First-principles data

Calculations on ordered NaHgAs0.5P0.5 [P-4m2, no. 115] with DFT-PBEsol yield an average volume per atom of 22.3 Å^3/atom. With DFT-HSE06, we obtain for the Ni-Ag-Cu compound Ni2AgCu5 [Pmm2, no. 25] (-3% strain applied along the [100] axis) an average volume per atom of 12.2 Å^3/atom. With DFT-r2SCAN, we obtain for In2PbFeCl6 (indium lead iron chloride) [R-3, no. 148] an average volume per atom of 28.2 Å^3/atom. With DFT-PBEsol, we obtain for the Fe-Co-In compound FeCoIn [P3m1, no. 156] an average volume per atom of 13.5 Å^3/atom. With BEEF-vdW, we obtain for the Pd-Ga compound Pd2Ga [C2/m, no. 12] an average volume per atom of 15.5 Å^3/atom. When Pd2Ga (Pnma) is measured, the volume is 14.54 Å³/atom (diffraction). Calculations on LiTaO3 (lithium tantalum oxide) [Fd-3m, no. 227] with DFT-r2SCAN yield an average volume per atom of 13.8 Å^3/atom. Experimentally, LiTaO3 (R3c) has a volume of 10.57 Å³/atom (293 K, diffraction). With DFT-r2SCAN, we obtain for KCsTeF6 [P312, no. 149] an average volume per atom of 23.7 Å^3/atom. Calculations on PbSiP2 [P3m1, no. 156] ((0001) biaxial strain, ε = -1.5%) with optB88-vdW yield an average volume per atom of 26.5 Å^3/atom. With DFT-PBEsol, we obtain for M-type LuTaO4 [C2/c] (+0.5% biaxial strain in the (001) plane) an average volume per atom of 11.8 Å^3/atom. Experiment gives unstrained LuTaO4 (P2/c) a volume of 11.92 Å³/atom (diffraction). Calculations on C13H10N4Te5 [C2] (-0.75% biaxial strain in the (010) plane) with HSE06+D3 yield an average volume per atom of 15.1 Å^3/atom. With TM, we obtain for InN (indium nitride) [P42/mnm, no. 136] an average volume per atom of 16.4 Å^3/atom. When InN (P63mc) is measured, the volume is 15.39 Å³/atom (diffraction). With PET-OMAD-S (machine-learned potential), we obtain for ordered ZrTa0.5Nb0.5Ge [Immm, no. 71] an average volume per atom of 18.2 Å^3/atom. Calculations on Ba3Sc2HfO9 (barium scandium hafnium oxide) [P-3m1, no. 164] with SevenNet-0 (machine-learned potential) yield an average volume per atom of 15.0 Å^3/atom. With DFT (LDA), we obtain for Co5PbGe [P4/mmm] an average volume per atom of 12.6 Å^3/atom. With DFT-PBEsol, we obtain for the Sc-Ru-Co-Rh compound Sc8Ru6CoRh [Cmmm, no. 65] (+4.5% strain applied along the [010] axis) an average volume per atom of 16.1 Å^3/atom. With MACE-MPA-0 (machine-learned potential), we obtain for MnAl6Ge2 (manganese aluminum germanide) [P-62m, no. 189] an average volume per atom of 15.9 Å^3/atom.